Simulation summary

According to r2SCAN meta-GGA, LaCrO3 (R-3c) has a formation enthalpy of -3.2 eV per atom. In experiments on LaCrO3 (Pnma), the formation enthalpy is -1536 kJ/mol (298.15 K, from solid-state cell emf measured at 875-1175 K). According to DFT (PBEsol), Cd2SnGeP4 (#39) has a formation enthalpy of -0.1 eV per atom. According to HSE06 hybrid DFT, Sr3Mg2Li2As4 (#164) has a formation enthalpy of -1.1 eV per atom. According to LAK, HfTi3O8 (#21) (remark: doubtful: it includes the strain energy of another functional's geometry) has a formation enthalpy of -3.5 eV per atom. At the r2SCAN meta-GGA level, PtLi8 (I4/mmm) shows a formation enthalpy of -0.2 eV per atom. According to TPSS, HfTiV2N4 (#25) (remark: doubtful: it includes the strain energy of another functional's geometry) has a formation enthalpy of -1.4 eV per atom. According to AM05, SrCaSnP2 (Cmc21) has a formation enthalpy of -0.9 eV per atom. According to DFT-LDA, NiPt2AgAl4 (Pmmm) (remark: doubtful: it includes the strain energy of another functional's geometry) has a formation enthalpy of -0.7 eV per atom. At the mBEEF level, C30H12S4 (#2) (remark: doubtful: it includes the strain energy of another functional's geometry) shows a formation enthalpy of 0.0 eV per atom. At the r2SCAN meta-GGA level, RbCuInF6 (#162) shows a formation enthalpy of -2.4 eV per atom. At the SevenNet-l3i5 (machine-learned potential) level, SrCaAuN (#63) shows a formation enthalpy of -0.8 eV per atom. At the vdW-DF-C09 level, Zr3PtS6Se2 (#156) (remark: doubtful: it includes the strain energy of another functional's geometry) shows a formation enthalpy of -1.4 eV per atom.